Au-Cu-Sn-Bi compound Au3Cu3Sn5Bi (#156); PET-OMAD-S (machine-learned potential); bulk modulus K: 83 GPa
TlScS2 (thallium scandium sulfide) (#194); SevenNet-0 (machine-learned potential); bulk modulus K: 42 GPa
rock-salt HfN (Fm-3m); GGA-PBEsol; bulk modulus K: 291 GPa [expt.: bulk modulus 260 GPa]
Au-Ag-Sn compound Au3Ag3Sn2 (#187); MACE-MPA-0 (machine-learned potential); bulk modulus K: 75 GPa
Rh-Co-Pt compound RhCo3Pt (#160); MACE-MPA-0 (machine-learned potential); bulk modulus K: 212 GPa
Ga2AlAsSb2 (Imm2); PET-MAD-S 1.6 (machine-learned potential); bulk modulus K: 55 GPa
rock-salt InP (#225); r²SCAN; bulk modulus K: 86 GPa [expt.: bulk modulus 130 GPa (NaCl, high-pressure phase, extrapolated to zero pressure, ADXD)]
AsGa2P (#160); GGA-PBE; bulk modulus K: 68 GPa
rock-salt InAs (Fm-3m); r²SCAN; bulk modulus K: 72 GPa [expt.: bulk modulus 40.6 GPa (6-coordinate, high-pressure phase)]
B2 AlRu; AM05; bulk modulus K: 223 GPa [expt.: bulk modulus 208 GPa (polycrystal, experimental column of Table 8)]
Si, at 3 GPa; GGA-PBE; bulk modulus K: 102 GPa [expt.: Si (diamond, Fd-3m) at ambient pressure: bulk modulus 98 GPa]
Ce2YO3 (cerium yttrium oxide) (#164); GGA-PBEsol; bulk modulus K: 163 GPa
Ta-W-Mo-Ru compound TaWMoRu (#216); GGA-PBEsol; bulk modulus K: 287 GPa
Sc7GaN8 (scandium gallium nitride) (#166); PET-OMat-S (machine-learned potential); bulk modulus K: 197 GPa
CaPb2PSb (P3m1); GGA-PBE; bulk modulus K: 25 GPa
Ca4BiNbS8 (calcium bismuth niobium sulfide) (#12); PET-MAD-S 1.6 (machine-learned potential); bulk modulus K: 46 GPa